Calculated properties

r²SCAN+D3(BJ)-ATM gives monoclinic MoNbAs3 (space group C2/m, monoclinic) (remark: doubtful: it includes the strain energy of another functional's geometry) a formation energy from the elements of -0.4 eV/atom. Experiment gives ZnSiO3 (clinopyroxene P21/c) a bulk modulus of 68 GPa (high-pressure phase). rigid-ion Morse (force field) predicts that rhombohedral ZnSiO3 (space group R32, rhombohedral) has a bulk modulus of 220 GPa. r²SCAN+D3(BJ) predicts that triclinic SnTiS2Se2 (space group P-1, triclinic) (in the SnSiS2Se2 lattice) has a mean nearest-neighbor separation of 2.511 Å and an average distance from the Ti site to its 6 nearest neighbors of 2.490 Å. HSE06 hybrid DFT predicts that rhombohedral ordered PbS0.5Te0.5 (space group R-3m, rhombohedral) (R3m configuration, 50% heteroatomic pairs) has an E − E(R-3m order, 25% unlike pairs) of -0.638 meV atom⁻¹. Measurements on HfFe2 (Fd-3m) find a net moment of 1.12 μB/atom (at 4.2 K). GGA-PBEsol predicts that HfFe2 (space group Fd-3m) has a magnetization M of 1.0 μ_B/atom. r2SCAN meta-GGA gives γ-TiCu (space group P4/nmm, tetragonal) (shear strain of +2.25% between the [110] and [001] directions) a mean nearest-neighbor separation of 2.549 Å, a min. Ti–1NN distance of 2.593 Å and a longest center-to-vertex distance in the Ti coordination polyhedron of 3.147 Å. Measurements on CuMnO2 (C2/m) find a volume of 11.38 Å³/atom (diffraction). vdW-DF-cx predicts that triclinic CuMnO2 (space group P-1, triclinic) has a volume of 11 Å^3/atom. HSE06 hybrid DFT predicts that monoclinic ordered Ba0.5Sr0.5PdRh2In4 (space group P2/m, monoclinic) has a volume of 22 Å^3/atom.